Calculated properties

Sb$_{2}$STe$_{2}$ (R3m), -0.5% biaxial strain in the (0001) plane
functional: PET-MAD-S 1.6+D3(BJ) (machine-learned potential)
remark: without LO-TO splitting
highest optical phonon frequency at Γ: 237 cm⁻¹

Na3As-type Rb$_{3}$As, -1% biaxial strain in the (0001) plane
functional: MACE-MPA-0 (machine-learned potential)
remark: without LO-TO splitting
highest optical phonon frequency at Γ: 104 cm⁻¹

rutile TeO$_{2}$
functional: r2SCAN meta-GGA
remark: without LO-TO splitting
highest optical phonon frequency at Γ: 534 cm⁻¹
measured: TeO2 (alpha-TeO2 tetragonal, P41212): highest zone-centre phonon = 784 cm⁻¹ (single crystal, polarized Raman)

Ta$_{2}$AuMg (Pmmm)
functional: MACE-MPA-0 (machine-learned potential)
remark: without LO-TO splitting
highest optical phonon frequency at Γ: 265 cm⁻¹

AuAg$_{3}$In$_{3}$Ga (Amm2)
functional: PET-OMat-S (machine-learned potential)
remark: without LO-TO splitting
highest optical phonon frequency at Γ: 154 cm⁻¹

YAlB2N4 (R3m)
functional: PET-OMAD-S (machine-learned potential)
remark: without LO-TO splitting
highest optical phonon frequency at Γ: 1100 cm⁻¹

Mg$_{2}$AsCl (P3m1), +2.4% biaxial strain in the (0001) plane, other dimensions held
functional: PBE+D3(BJ)
remark: without LO-TO splitting
highest optical phonon frequency at Γ: 329 cm⁻¹

Sr$_{3}$PCl$_{3}$ (Pm$\bar{3}$m)
functional: PET-OMat-S (machine-learned potential)
remark: without LO-TO splitting
highest optical phonon frequency at Γ: 216 cm⁻¹

GeSi$_{2}$ (I$\bar{4}$m2), +1% biaxial strain in the (001) plane
functional: GGA-PBEsol
remark: without LO-TO splitting
highest optical phonon frequency at Γ: 471 cm⁻¹

TaW$_{2}$MoSe$_{8}$ (Pmm2)
functional: GFN1-xTB (tight binding)
remark: without LO-TO splitting
highest optical phonon frequency at Γ: 299 cm⁻¹

WS$_{2}$, sheet
functional: GGA-PBE
remark: without LO-TO splitting
highest optical phonon frequency at Γ: 427 cm⁻¹

YSc$_{2}$GaN$_{4}$ (I4/mmm)
functional: PET-OMat-S (machine-learned potential)
remark: without LO-TO splitting
highest optical phonon frequency at Γ: 508 cm⁻¹

CaLaMn$_{2}$O$_{6}$ (Fm$\bar{3}$m)
functional: MACE-MPA-0 (machine-learned potential)
remark: without LO-TO splitting
highest optical phonon frequency at Γ: 488 cm⁻¹

hexagonal diamond (C)
functional: MACE-MPA-0 (machine-learned potential)
remark: without LO-TO splitting
highest optical phonon frequency at Γ: 1233 cm⁻¹
measured: C (diamond, Fd-3m): highest zone-centre phonon = 1332 cm⁻¹ (single crystal, T2g, Raman)

wurtzite ZnS (P6$_{3}$mc)
functional: PET-OMat-S+D3(BJ) (machine-learned potential)
remark: without LO-TO splitting
highest optical phonon frequency at Γ: 336 cm⁻¹
measured: ZnS (F-43m): highest zone-centre phonon = 277 cm⁻¹ (Raman scattering at room temperature)

RbInClBr (P4mm)
functional: GGA-PBEsol
remark: without LO-TO splitting
highest optical phonon frequency at Γ: 133 cm⁻¹

ordered Mg$_{0.2}$Zn$_{0.8}$S$_{0.8}$Se$_{0.2}$ (R3m)
functional: PET-MAD-S 1.6 (machine-learned potential)
remark: without LO-TO splitting
highest optical phonon frequency at Γ: 392 cm⁻¹

K$_{5}$Sr$_{2}$Bi$_{3}$ (I4/mmm)
functional: GGA-PBEsol
remark: without LO-TO splitting
highest optical phonon frequency at Γ: 126 cm⁻¹

AgCuAl$_{2}$S$_{4}$ (I$\bar{4}$)
functional: MACE-MPA-0 (machine-learned potential)
remark: without LO-TO splitting
highest optical phonon frequency at Γ: 416 cm⁻¹

GeSi3 (P2/m), -2.4% biaxial strain in the (100) plane
functional: DFT-LDA
remark: without LO-TO splitting
highest optical phonon frequency at Γ: 512 cm⁻¹
measured: Si0.75Ge0.25 (diamond-type random alloy, Fd-3m): highest zone-centre phonon = 502 cm⁻¹ (film, 300 K, Raman scattering)

SrZn$_{2}$P$_{2}$ (P$\bar{3}$m1), +3% shear strain between [11-20] and [0001]
functional: PET-MAD-S 1.6 (machine-learned potential)
remark: without LO-TO splitting
highest optical phonon frequency at Γ: 299 cm⁻¹
measured: SrZn2P2 (P-3m1): highest zone-centre phonon = 313 cm⁻¹ (film, Raman)

Fe$_{2}$Co$_{3}$Pt$_{3}$ (Fmmm)
functional: MACE-MPA-0 (machine-learned potential)
remark: without LO-TO splitting
highest optical phonon frequency at Γ: 233 cm⁻¹

BN (F$\bar{4}$3m), +1.5% biaxial strain in the (111) plane
functional: GGA-PBE
remark: without LO-TO splitting
highest optical phonon frequency at Γ: 1027 cm⁻¹
measured: unstrained BN (zinc blende (cubic), F-43m): highest zone-centre phonon = 1056 cm⁻¹ (Raman scattering)

InAl$_{2}$As$_{2}$Bi (P3m1)
functional: PET-OMAD-S (machine-learned potential)
remark: without LO-TO splitting
highest optical phonon frequency at Γ: 336 cm⁻¹